DFT results

1. AuCu2GaSe4 (I-42m, #121), biaxially strained by -2% in the (100) plane: PET-OMat-S (machine-learned potential) cell volume per atom 23 Å^3/atom
2. AlB4N5 (I-4m2, #119), biaxially strained by -1.5% in the (100) plane: PET-MAD-S 1.6+D3(BJ) (machine-learned potential) cell volume per atom 6 Å^3/atom
3. STe2Zn3 (Imm2, #44): HSE06 hybrid DFT me* 0.15 m0
4. CuFeRh (P4/nmm, #129): r2SCAN meta-GGA (remark: doubtful: it includes the strain energy of another functional's geometry) formation energy from the elements 0.1 eV/atom
5. ilmenite CdO3Ti (R-3, #148), under 2 GPa pressure: r2SCAN meta-GGA a 5.245 angstrom, unit cell dimension c 14.83 angstrom, D_calc 5.872 g cm⁻³, mean nearest-neighbour distance 1.953 angstrom, minimum first-shell coordination distance d_min of Cd 2.220 angstrom, distance from Cd to its farthest first-shell neighbor 2.410 angstrom [measured: CdO3Ti (E2_2 (ilmenite type), R-3) at ambient pressure: a = 5.26, c = 14.94 Å; CdO3Ti (ilmenite, R-3) at ambient pressure: density = 5.8 g/cm³]
6. BiBrSe (P21/m, #11): optPBE-vdW formation energy from the elements -0.7 eV/atom
7. FeAgO4 (I-4), +0.8% biaxial strain in the (100) plane: DFT-LDA N(E) within ~0.2 eV of EF 0.634 states/eV per atom, spin polarisation of the electronic states near the Fermi level 62.32 %, maximum local spin moment 0.606 μB
8. NiSnZr half-Heusler: BLYP polycrystalline Poisson's ratio ν (Hill average) 0.260, polycrystalline longitudinal sound velocity 5.190 km/s, transverse acoustic velocity vT in polycrystalline form 2.957 km/s, θD from the mean sound velocity 359.3 K [measured: Poisson's ratio = 0.262 (half-Heusler, polycrystal, PECS sintered), Debye temperature = 398 K (from elastic constants, speeds of sound)]